Simulation summary

PtZr3S4Se2Te2 (space group P1, no. 1) was studied in HSE06+D3(BJ), where its volume equals 23 Å³/atom.
Al2InZr (space group P4/mmm, no. 123) was studied in DFT-PBEsol, where its volume equals 18 Å³/atom.
Within DFT-PBEsol, InAsO4 (space group I41/amd) is found to have a me* of 0.22 m_e.
SrPtSn (space group P4/nmm) was studied in DFT-r2SCAN, where its calculated density equals 8.213 g/cc, its ⟨dNN⟩ equals 2.913 Å, its unit-cell parameter a equals 4.746 Å, its c-axis length equals 7.207 Å and its average nearest-neighbor distance at the 4-coordinate Pt site equals 2.739 Å.
KFe2IO6 (space group R3) was studied in DFT-PBEsol (remark: doubtful), where its harmonic average of the effective mass of holes over crystal directions equals 2.078 m_e.
Mo2NbC2 (space group R-3m, no. 166) was studied in OFR2, where its formation energy equals -0.3 eV/atom.
Within PET-OMat-S (machine-learned potential), InGa5P3Sb3 (space group P3m1) is found to have a lowest optical-branch frequency at the BZ center (negative for an imaginary mode) of 23.76 cm-1.
FeCu4S4 (space group I-42m) (+2% uniaxial strain along [001]) was studied in HISS, where its volume equals 17 Å³/atom.
fluorite-type Sn2Pt ((111)-plane biaxial strain: +2%) was studied in optB86b-vdW, where its mean density of states in a window of roughly ±0.2 eV centred on EF equals 0.387 states/eV per atom, its mean Fermi speed equals 8.463 10⁵ m/s, its energy difference ΔE with respect to the unstrained lattice equals 6.955 meV atom⁻¹ and its mean in-plane stress σ∥ (positive = tensile) equals 2.292 GPa.
Within DD-r2SCANH, ZnMg6O7 (space group R-3m, no. 166) is found to have a theoretical minimum direct band gap of 7.097 eV.
BaC2 (space group C2/c, no. 15) was studied in SevenNet-0 (machine-learned potential) (remark: doubtful: it relaxed to a cell whose proportions differ from the given one's by over 8%), where its volume equals 24 Å³/atom.
2H-GaSb was studied in DFT-r2SCAN, where its highest Γ-point phonon frequency of the simulation cell equals 223.6 cm-1.
Within DFT-r2SCAN, VCuAg2Te4 (space group P-42m, no. 111) is found to have a volume of 30 Å³/atom.
Within r2SCAN+D3(BJ)-ATM, RuVSi (space group I4mm, no. 107) is found to have a formation energy of -0.5 eV/atom.
As measured, unstrained FeGe2 (I4/mcm) has an ordered moment of 1.2 μB (for Fe). FeGe2 (space group I4/mcm) (+1.6% biaxial strain in the (110) plane) was studied in OFR2, where its mean density of states in a window of roughly ±0.2 eV centred on EF equals 0.433 states/eV per atom, its electron spin polarization in an energy window around EF equals -1.43 % and its largest atomic spin magnetic moment equals 1.605 μ_B.
Within BLYP, AuGeAs2 (space group C2/m, no. 12) (under 20 GPa pressure) is found to have a volume of 18 Å³/atom.